Calculated properties

Au8Cu (space group I4/mmm) by PBEsol → compression modulus 175 GPa
ordered ReS0.5Te1.5 (space group P-1), 2D sheet, 1 monolayer by PET-OMAD-S+D3(BJ) (machine-learned potential) → cleaving energy 0.88 J m⁻²
V2NiAu (space group P4/mmm), neutral Ni monovacancy (v_Ni), 32-atom simulation cell, with respect to the elemental phases by r2SCAN+rVV10 → defect formation enthalpy ΔHf 2.03 eV
NbMnIrAl(110) (space group F-43m), 4.3 Å thick by PBEsol+SOC → magnetic moment 0.46 μB per atom
ordered Hf0.75Zr0.25S0.5Se1.5 (space group Pm) by LDA (remark: doubtful: it includes the strain energy of another functional's geometry) → formation energy per atom -1.41 eV atom⁻¹
AuCuIn, (001) film, about 14 Å thick (on the ordered crystal's own axes), with Pd for the outermost In by r2SCAN (remark: doubtful) → electronic density of states near the Fermi level (within about 0.2 eV) 0.416 states/eV per atom
HfS2, sheet by SCAN → ionization energy 6.73 eV
Zr3PdCu2Al3 (space group P31m), neutral antisite Cu on the Al sublattice (Cu_Al), cell size N_atoms = 27 by rVV10 → electronic density of states near the Fermi level (within about 0.4 eV) 0.694 states/eV per atom
SrScAgSeTe2(110) (space group Cmcm), 8.1 Å thick by r2SCAN → ionization energy 5.06 eV
delafossite CuGaO2 (space group R-3m), P substituting for Cu, 25% P by optB88-vdW → calculated widest gap in the density of states around EF 0.641 eV, calculated highest occupied to lowest unoccupied eigenvalue gap 0.000 eV; vs measured: undoped CuGaO2 (R-3m): band gap = 2.55 eV (powder, optical absorption)
Cu2ZnSnS4 (space group I-42m) by PBEsol → calculated density 4.693 g/cm^3, mean NN distance 2.301 Å, cell length a 5.374 Å, c 10.77 Å, mean interatomic distance between copper and its 4 nearest neighbouring atoms 2.272 Å; vs measured: density = 4.567 g/cm³ (kesterite, powder, X-ray density, X-ray diffraction), a = 5.434, c = 10.856 Å (single crystal, single-crystal diffraction)
SrAgIn2Sn (space group I4mm), (100) surface, 6.9 Å film by PBEsol → electronic density of states near the Fermi level (within about 0.2 eV) 0.439 states/eV per atom
LaRu2GeP (space group I4mm), neutral Ru monovacancy (V_Ru), cell size N_atoms = 25 by r2SCAN-L → electronic density of states near the Fermi level (within about 0.4 eV) 0.488 states/eV per atom
Ti6BP2(10-10) (space group P-62m), 22.6 Å thick by PBEsol → electronic density of states near the Fermi level (within about 0.2 eV) 0.686 states/eV per atom
YAgSe2 (space group P212121), (001) surface, 13.6 Å film by HSE03 → ionization energy 6.34 eV
InGa6Sb7 (space group P1), neutral antisite In on the Ga sublattice (In_Ga) (site 1 of 6), cell size N_atoms = 28 by HSE06 → calculated widest gap in the density of states around EF 0.764 eV, calculated highest occupied to lowest unoccupied eigenvalue gap 0.764 eV
ordered In0.5Ga0.5P0.25As0.75 (space group C2), Te dopant on an As site (Te_As) (site 1 of 2), substitution level 1/12 by r2SCAN+SOC (remark: doubtful) → ΔE_sub 0.88 eV
In6AlAs5Sb2 (space group P1), neutral Cu interstitial, 28-atom cell, from the pure elements by PBEsol (remark: doubtful) → defect formation enthalpy ΔHf 1.40 eV
Ag5Al2(10-11) (space group R-3m), 12.5 Å thick by vdW-DF-C09 → vacuum work function 4.27 eV
SrCu2GeS4 (space group P3_221), neutral antisite S on the Cu sublattice (S_Cu), cell size N_atoms = 24 by HSE06 → calculated widest gap in the density of states around EF 2.104 eV, calculated highest occupied to lowest unoccupied eigenvalue gap 0.000 eV; vs measured: undoped SrCu2GeS4 (trigonal): band gap = 2.8 eV
CuBiSeTe (space group R-3m) by HSE06+D3 → average volume per atom 26.8 Å³/atom
Nb10Mo(001) (space group C2/m), 18.5 Å thick by r2SCAN+SOC → vacuum work function 3.78 eV
Mg2ZrTiO6 (space group R3) by PBEsol+U (remark: doubtful) → harmonic mean of the directional hole effective masses 2.795 m0
Pd3AuTe8 (space group C2/m), neutral Pd monovacancy (V_Pd) (site 2 of 2), 36-atom simulation cell, with respect to the elemental phases by MACE-MPA-0 (machine-learned potential) → defect formation enthalpy ΔHf 1.30 eV
RhPt2(001) (space group I4_1/amd), 11.6 Å thick by TM → electronic density of states near the Fermi level (within about 0.2 eV) 1.958 states/eV per atom
MgGa3 (space group Pm-3m), neutral Mg monovacancy (V_Mg), cell size N_atoms = 32 by r2SCAN → average displacement of first-nearest-neighbor atoms away from the defect site -0.098 Å, greatest distance moved by any host atom 0.098 Å
CoPd2Al3 (space group P4/mmm), Au dopant on a Co site (Au_Co), substitution level 1/4 by r2SCAN (remark: doubtful) → total spin moment ms of the cell 3.412 μB
IrPtSi (space group F-43m) by PBEsol → calculated band gap 0.00 eV
tetragonal double perovskite Ba2YTaO6 by DD-r2SCANH → calculated widest gap in the density of states around EF 6.068 eV, calculated highest occupied to lowest unoccupied eigenvalue gap 6.068 eV; vs measured: Ba2YTaO6 (Fm-3m): band gap = 4.6 eV (powder, diffuse reflectance)
La3IrPt (space group C2/m), Cu dopant on a Pt site (Cu_Pt), substitution level 1/6 by HSE06 → ΔE_sub 2.45 eV
Mg2YAg (space group F-43m), neutral C interstitial, 32-atom cell by MS-PBEl → electronic density of states near the Fermi level (within about 0.4 eV) 0.505 states/eV per atom
HfGeO4 (space group I41/a), (101) surface, 4.4 Å film by r2SCAN → surface energy σ 1.28 J m⁻²